{"formula": "PbSiCSn", "sg": "P3m1", "xc": "rVV10", "volume [Å³ per atom]": 21.7}
{"formula": "ordered Ge0.25Si0.75O2", "sg": "Immm", "case": "(001) plane strained biaxially by +1.5%", "xc": "RPBE+D3", "energy relative to the unstrained cell [meV/atom]": 7.953, "mean in-plane stress, positive in tension [GPa]": 10.80}
{"formula": "CsCl-type RuZr", "xc": "DFT-PBEsol", "volume [Å³ per atom]": 16.9, "measured": "volume = 17.16 Å³/atom (diffraction)"}
{"formula": "V3Ti3GeSi2", "sg": "P-6", "case": "same cell size and shape as Ti3Co3GeSi2", "xc": "DFT (LDA)", "density of states within about 0.2 eV of the Fermi level [states/eV per atom]": 0.883}